When ThCoSi2 [Cmcm] is calculated with r2SCAN meta-GGA, the flat-surface absorptance averaged over the solar spectrum is 45 %, the −ε1/ε2 at 633 nm is 0.00 and the power reflection coefficient at 633 nm is 49 %.
Experimentally, GaPO4 (P3121) has a band gap of 7.1 eV. We ran G0W0 with spin-orbit coupling on tetragonal GaPO4 [I-4] and found that its calculated energy gap is 8.6 eV.
We ran HSE06 with spin-orbit coupling on Cs2GeI4 [Fmm2] and found that its fraction of the CBM spin texture along a single axis (HSE06) is 100 %, its CB-edge spin splitting Δc from HSE06 is 6 meV, its HSE06 band gap including spin-orbit coupling is 1.29 eV, its proportion of spin along one axis at the top of the valence band (HSE06 functional) is 99 %, its valence-band-edge spin splitting calculated with HSE06 is 0.000 meV and its HSE06 conduction-band-edge Rashba constant is 0.45 eV Å.
When Th(CN2)2 [I4/mmm] (gap: own, wavelength: 589, thickness: 500) is calculated with r²SCAN with independent particles and r²SCAN's gap, at 589 nm, the refractive index n at 589 nm (below the direct band gap) is 2.37 and the birefringence at 589 nm (if below the direct band gap) is 1.051.
We ran r2SCAN meta-GGA on tetragonal K2Na3Au5H15 [I4/mmm] and found that its calculated Kane energy at the minimum direct band gap is 3.43 eV.
When PbLu2S4 [Pnma] is calculated with r2SCAN meta-GGA, the cell volume per atom is 24 Å3/atom.
We ran r2SCAN meta-GGA on hexagonal YRuP [P63/mmc] and found that its crystallographic density Dx is 6.52 g/cm3, its E_compound − E_competing phases is 196 meV per atom, its cohesion energy is 5.66 eV per atom and its density of states at the Fermi energy is 0.87 per eV per atom.
We ran r2SCAN meta-GGA on hexagonal CaAl2H2 [P6/mmm] and found that its crystallographic density Dx is 2.28 g/cm3.